crystal; space group; case; experimental value; functional; remark; result
B4Nd; P4/mbm; -; formation enthalpy = -266 kJ/mol, or -0.552 eV per atom (give or take 0.016, at 298 K); optB86b-vdW; -; E_f -0.60 eV per atom
monoclinic Ag2Te; -; -; band gap = 0.06 eV; HSEsol; -; calculated band gap 0.00 eV
β-HPd; -; -; a = 4.09 Å; revTPSS; -; unit-cell parameter a 4.081 Å
fcc Ni; -; -; a = 3.52 Å (cubic, 300 K); B3LYP; -; unit-cell parameter a 3.548 Å
Cs2PdSe8; I41/acd; r2SCAN+rVV10 optimized structure; -; B3LYP; -; calculated Eg^dir 2.42 eV
Bi3CsSe5; Pnma; r2SCAN+rVV10 optimized structure; -; HSE06; -; calculated band gap 1.49 eV
AsRb3S11Ta2; Cc; -; volume = 25.67 Å³/atom (100 K, diffraction); AM05; -; cell volume per atom 27.7 Å3/atom
B4Re; P63/mmc; -; -; vdW-DF3-opt2; -; bulk modulus K 315 GPa
chalcocyanite (CuO4S); -; -; -; HSE06; -; calculated Eg^dir 3.88 eV
ferrosilite (FeO3Si); Pbca; -; shear modulus = 52 GPa (295 K, Voigt-Reuss-Hill average of measured elastic constants), Poisson's ratio = 0.28 (295 K, Voigt-Reuss-Hill average of measured elastic constants); r2SCAN+D4; -; "isotropic modulus of rigidity 54.1 GPa; Young's modulus of a randomly oriented polycrystal 137 GPa; Poisson's ratio of a randomly oriented polycrystal 0.263; single-crystal elastic constant C11 159 GPa; single-crystal elastic constant C12 67.9 GPa; single-crystal elastic constant C13 39.7 GPa"
SbSeI; Pnma; -; -; r2SCANh; -; highest Γ phonon frequency (with NAC) 231 cm^-1
Br3In; C2/m; -; -; vdW-DF3-opt2; -; calculated Eg^dir 2.28 eV
AlI3; P21/c; -; volume = 41.17 Å³/atom (diffraction); optB86b-vdW; -; cell volume per atom 40.6 Å3/atom
monoclinic GeP; C2/m; -; volume = 20.75 Å³/atom (90 K, diffraction); HSE06+D3; -; cell volume per atom 19.2 Å3/atom
MnO3Ti-I; -; -; -; LAK; in its own antiferromagnetic order; net spin moment 0.00 μB/atom
monoclinic CrO4Sr; -; based on the r2SCAN crystal structure; band gap = 2.45 eV (monazite-type, optical absorption); HLE17; -; calculated band gap 2.83 eV
B1 IK; -; -; zone-centre TO phonon = 101 cm⁻¹ (rock-salt, single crystal, from assignment of second-order Raman spectra); BEEF-vdW; -; zone-center transverse-optic mode frequency ωTO 93.5 cm^-1
goslarite (ZnSO4·7H2O); -; -; -; AM05; -; "isotropic modulus of rigidity 12.6 GPa; Young's modulus of a randomly oriented polycrystal 32.3 GPa; Poisson's ratio of a randomly oriented polycrystal 0.285; single-crystal elastic constant C11 41.4 GPa; single-crystal elastic constant C12 19.2 GPa; single-crystal elastic constant C13 17.1 GPa"
ottemannite S3Sn2; -; -; -; r2SCAN+rVV10; -; binding energy per atom relative to free atoms 3.76 eV per atom
AlNdO3; R-3c; -; a = 5.339, c = 12.996 Å (diffraction); revPBE; -; "unit-cell parameter a 5.417 Å; c lattice constant 13.095 Å"
L21 MnRu2Si; -; -; -; vdW-DF2; -; spin moment of manganese 2.98 μB
6H-perovskite Ba3O9Sb2Zn; -; -; -; r2SCAN; -; binding energy per atom relative to free atoms 4.87 eV per atom
Ba3NiO9Ta2; P-3m1; -; -; HSE06; of the electrons alone, at long wavelengths; "refractive index n 2.08; Δn 0.0136"
cubic perovskite TlMnCl3; Pm-3m; -; -; MS2; -; bulk modulus K 40 GPa
CdI2-type Se2Sn; -; -; formation enthalpy = -124.7 kJ/mol (298 K); PBE+D3; -; E_f -0.35 eV per atom
AlZr3; Pm-3m; -; -; r2SCAN+D3; -; net spin moment 0.00 μB/atom
α-SeSn; Pnma; -; bulk modulus = 39.8 GPa (GeS-type orthorhombic (Phase I), powder, 300 K, EOS fit to synchrotron XRD P-V data); vdW-DF3-opt2; -; bulk modulus K 32 GPa
CeK2O8P2; I41/amd; -; -; revPBE+D3; -; E_f -2.53 eV per atom
O4SiZn2-I; -; -; band gap = 5.4 eV (willemite); r2SCAN+rVV10; -; calculated band gap 3.45 eV
rhombohedral Sb2Te3; -; -; formation enthalpy = -56.5 kJ/mol, or -0.117 eV/atom (rhombohedral, 298 K); RPBE; it relaxed far from the starting structure; E_f -0.14 eV per atom
Zr5Pb3; P63/mcm; -; volume = 23.04 Å³/atom (diffraction); r2SCAN+rVV10; -; cell volume per atom 23.4 Å3/atom
NaYbP2S6; P-1; -; -; PBE; -; "unit-cell parameter a 7.025 Å; lattice constant b 7.255 Å; c lattice constant 9.225 Å; α 86.58 °; β 87.47 °; interaxial angle gamma 88.46 °"